Computed values

yttrium titanium gold germanide YTiAu$_{2}$Ge$_{2}$ [P3m1, No. 156], with the lattice vectors of YScAu$_{2}$Ge$_{2}$ / r2SCAN / N(E) within ~0.2 eV of E$_{F}$: 0.366 states/eV per atom / DOS spin polarization near E$_{F}$: 75.67 % / largest atomic spin magnetic moment: 1.051 μ_B
potassium barium arsenide KBaAs [P6$_{3}$/mmc, No. 194] / PBEsol / elastic-constant Debye temperature T$_{D}$: 206.0 K
lithium niobite (LiNbO$_{2}$), uniaxial strain ∥ [11$\bar{2}$0]: -2% / r2SCAN / length of lattice vector c: 10.46 angstrom / D$_{calc}$: 5.819 g/cm³ / mean nearest-neighbor separation: 2.096 angstrom / shortest Nb nearest-neighbour distance: 2.122 angstrom / longest Nb–X distance (X = first-shell neighbor): 2.145 angstrom / mean strain normal to the load axis: 0.394 %; vs experimental value: unstrained LiNbO2 (hexagonal, P63/mmc): a = 2.906, c = 10.447 Å (X-ray powder diffraction)
W2SeSO8 [Cm] / PBEsol / N(E) within ~0.4 eV of E$_{F}$: 0.235 states/eV per atom / max. Γ phonon freq. (computed cell): 962.5 1/cm
GeSi$_{3}$ [Pmmn, No. 59], ε$_{biax}$ = +3% in the (001) plane, all other strains zero / Tersoff (force field) / E$_{strained}$ − E$_{unstrained}$: 22.60 meV/atom / mean in-plane stress (negative in compression): 5.503 GPa
Ba$_{4}$H$_{4}$At$_{3}$Br [I4mm, No. 107] / r2SCAN / hole eff. mass (directional harmonic avg.): 0.670 m₀
chalcopyrite CuInSe$_{2}$ [I$\bar{4}$2d, No. 122] / HSE06 / atomic volume: 24.9 Å³ per atom; vs experimental value: volume = 24.30 Å³/atom (293 K, diffraction)
Mg2Ge2PBiAs2 [C2] / vdW-DF-cx (remark: doubtful: the gap is so narrow that the bands may be inverted) / hole eff. mass (directional harmonic avg.): 0.079 m₀